Simulation summary

When a Sr₂PH(112̄0) slab (P3m1, no. 156) (6.6 Å thick film) is calculated with DFT-PBE, the ionization potential is 3.16 eV.
When TiO2 (P42/mnm) is measured, the ionisation energy is 8 eV ((110) face). We ran DFT-PBEsol on the (110) surface of titanium dioxide(B) (C2/m, no. 12) (10.7 Å thick film) and found that its ionization potential is 7.34 eV.
When the (11-20) surface of HgCdSeTe (R3m) (4.6 Å film) is calculated with DFT-HSE06, the ionization potential is 5.89 eV.
We ran HSE06@PBE on a Li₂NbBiO₆(112̄0) slab (R3̄, no. 148) (10.5 Å thick film) and found that its ionization potential is 8.39 eV.
We ran rev-vdW-DF2 on an isolated sheet of W₂MoS₆ (Cm, no. 8) (2-layer slab) (remark: doubtful) and found that its ionization potential is 5.42 eV.
When an isolated sheet of InSbTe₃ (R3m, no. 160) (2-layer slab) is calculated with vdW-DF2 (remark: doubtful), the ionization potential is 5.29 eV.
Experiment gives AlN (P63mc) an ionisation energy of 9.5 eV (air-exposed epitaxial film, unchanged after sputter and anneal, synchrotron ARUPS). When a rock-salt aluminum nitride(001) slab (10.1 Å thick film) is calculated with DFT (LDA), the ionization potential is 4.96 eV.
We ran PBE0@PBE on a (110)-oriented film of Cd₂As₂O₇ (cadmium pyroarsenate) (roughly 11 angstroms thick) and found that its ionization potential is 8.97 eV.